Within r²SCAN, Ti$_{2}$CSb [R$\bar{3}$m] is found to have an electron-phonon resistivity at 300 K of 33 μΩ cm.

TiP-type ZrAs (2.5 GPa) was studied in PBEsol, where its electron-phonon resistivity at 300 K equals 29 μΩ cm. As measured, ZrAs (P63/mmc) at ambient pressure has a resistivity of 393 μΩ cm (powder, 300 K, four-lead).

Within r²SCAN, AlZr [P4/nmm] is found to have an electron-phonon resistivity at 300 K of 32 μΩ cm. Experiment gives AlZr (Cmcm) a resistivity of 105 μΩ cm (293 K).

Within PBEsol, Ti$_{4}$CuAg [P4/mmm] is found to have an electron-phonon resistivity at 300 K of 37 μΩ cm.

Within PBEsol, TiTaNb$_{2}$ [Pmmm] (in the TiTaW$_{2}$ lattice) is found to have an electron-phonon resistivity at 300 K of 24 μΩ cm.

Within PBEsol, HfV$_{5}$C$_{3}$N$_{3}$ [P3m1] is found to have an electron-phonon resistivity at 300 K of 79 μΩ cm.

Within PBEsol, ordered Ti$_{0.5}$Zr$_{0.5}$B [Amm2] is found to have an electron-phonon resistivity at 300 K of 24 μΩ cm.

Within PBEsol, TaZr$_{3}$CN$_{3}$ [Pmm2] (in the HfZr$_{3}$CN$_{3}$ lattice) is found to have an electron-phonon resistivity at 300 K of 26 μΩ cm.

Within PBEsol, NaCl-type LaO is found to have an electron-phonon resistivity at 300 K of 15 μΩ cm. When it is measured, the resistivity is 270 μΩ cm (NaCl type, 300 K).

Within r²SCAN, ordered Hf$_{1.5}$Ti$_{0.5}$CN [Pmm2] (in the Hf$_{3}$ZrC$_{2}$N$_{2}$ lattice) is found to have an electron-phonon resistivity at 300 K of 19 μΩ cm.

Within PBEsol, NbRuGe [P$\bar{6}$m2] is found to have an electron-phonon resistivity at 300 K of 25 μΩ cm.

Within r²SCAN, Cd$_{2}$AuZn$_{3}$ [R$\bar{3}$m] is found to have an electron-phonon resistivity at 300 K of 18 μΩ cm.

Within r²SCAN, PtGeSi [P4/nmm] is found to have an electron-phonon resistivity at 300 K of 21 μΩ cm.

MgHf2Sn [P4/mmm] was studied in r²SCAN, where its electron-phonon resistivity at 300 K equals 22 μΩ cm.

Hf$_{2}$InC [R$\bar{3}$m] was studied in r²SCAN, where its electron-phonon resistivity at 300 K equals 12 μΩ cm. Experimentally, Hf2InC (P63/mmc) has a resistivity of 20 μΩ cm (polycrystal, 295 K).

TiRu$_{4}$Zn$_{2}$Ge [P4/mmm] was studied in r²SCAN, where its electron-phonon resistivity at 300 K equals 19 μΩ cm.

Ta$_{2}$SiP [P4mm] was studied in PBEsol, where its electron-phonon resistivity at 300 K equals 26 μΩ cm.

MgPtAgIn [F$\bar{4}$3m] (in the MgPtCuIn lattice) was studied in r²SCAN (remark: doubtful: two programs disagree under PBEsol), where its electron-phonon resistivity at 300 K equals 5 μΩ cm.

BaCu2AlS4 [I-42m] was studied in r²SCAN (remark: doubtful), where its electron-phonon resistivity at 300 K equals 129 μΩ cm.

RhCu$_{2}$In [I$\bar{4}$m2] was studied in r²SCAN, where its electron-phonon resistivity at 300 K equals 7 μΩ cm.

ScCuZnAl [F$\bar{4}$3m] was studied in PBEsol, where its electron-phonon resistivity at 300 K equals 10 μΩ cm.

Within r²SCAN, Cu2As [Fm-3m] (on the lattice of Rh2As) is found to have an electron-phonon resistivity at 300 K of 12 μΩ cm.

NbIrCo$_{2}$ [P4/mmm] was studied in r²SCAN, where its electron-phonon resistivity at 300 K equals 11 μΩ cm.

Sc$_{2}$AsSe [R$\bar{3}$m] (in the Sc$_{2}$AsS lattice) was studied in PBEsol, where its electron-phonon resistivity at 300 K equals 14 μΩ cm.